| compound | space group | case | method | remark | result | experiment |
|---|---|---|---|---|---|---|
| tetragonal Ti4FeRh | P4/mmm, tetragonal | (1 0 1) surface, 11.4 Å film | HSE06 | - | density of states within about 0.2 eV of the Fermi level 0.555 states/eV per atom | - |
| C54-TiSi2 | - | Rh_Ti center, 25% Rh | HSE06 | - | density of states within about 0.4 eV of the Fermi level 0.260 states/eV per atom | - |
| monoclinic ScCuSe2 | P2/m, monoclinic | Br_Se center (next to 2 Cu and 3 Sc), 6.25% Br | PBEsol | - | lattice constant a 6.259 Å; lattice constant b 3.853 Å; lattice constant c 6.623 Å; mean distance from the doped site to its 5 nearest neighbours 2.958 Å; change in volume per atom -0.212 % | - |
| L12 TiAl3 | Pm-3m, cubic | Zn_Al center, 1 in 24 | BLYP | doubtful: it includes the strain energy of another functional's geometry | substitution energy 0.0 eV | - |
| monoclinic Cu2HgSnSSe3 | Cm, monoclinic | Ge_Sn center, 1 in 4 | r2SCAN+D3(BJ)-ATM | - | substitution energy 0.3 eV | - |
| tetragonal LaNb2Al4 | I4/mmm, tetragonal | - | PBEsol | - | volume 19 Å³/atom | - |
| cubic Ti4Ni3Ag5Al4 | P-43m, cubic | - | r²SCAN | - | volume 15 Å³/atom | - |
| rock-salt InSe | Fm-3m | - | r2SCAN+SOC | - | density of states within about 0.2 eV of the Fermi level 0.487 states/eV per atom; mean Fermi velocity 8.412 10⁵ m/s | - |
| wurtzite CdO | - | - | SevenNet-l3i5 (machine-learned potential) | - | volume 17 Å³/atom | CdO (Fm-3m): volume 12.94 Å³/atom (diffraction) |
| NiMn2O4 | Imma | neutral O vacancy (next to 2 Mn and 2 Ni), 28-atom cell | r²SCAN | - | net spin moment of the cell 0.000 μB; largest spin moment on one atom 4.459 μB | - |
| MgIr2Sn2 | - | thin film exposing the (10-10) face, about 12 Å thick (on the ordered crystal's own axes), with Pt for the outermost Ir | r²SCAN | - | density of states within about 0.2 eV of the Fermi level 0.389 states/eV per atom | - |
| tetragonal FrK2NbO4 | I-42m, tetragonal | (1 0 0) surface, 16.2 Å film | PET-MAD-S 1.6 (machine-learned potential) | - | surface energy 0.4 J/m2 | - |